Simulation summary

Q: What does r2SCAN meta-GGA give for WRu₃Si₄ (R3) (shear strain of +2.25% between the [11-20] and [1-100] directions) (remark: without LO-TO splitting)?
A: The highest phonon wavenumber at q = 0 (without LO–TO splitting) is 441 1/cm.

Q: What does HSE06 hybrid DFT give for ordered W₀.₂₅Mo₀.₇₅C (P-6m2)?
A: The mean density of states in a window of roughly ±0.2 eV centred on EF is 0.154 states/eV per atom.

Task: estimate the HSE06 hybrid DFT result for ordered Ba₀.₅Sr₀.₅Cu₂O₃ (C2/m).
Answer: computed bandgap energy 0.00 eV

Q: What does SCAN give for zinc-blende aluminum nitride (+1% isotropic strain within the (001) plane)?
A: The mean atomic volume is 10.5 Å^3/atom.
In the lab, unstrained AlN (P63mc) shows a volume of 10.43 Å³/atom (diffraction).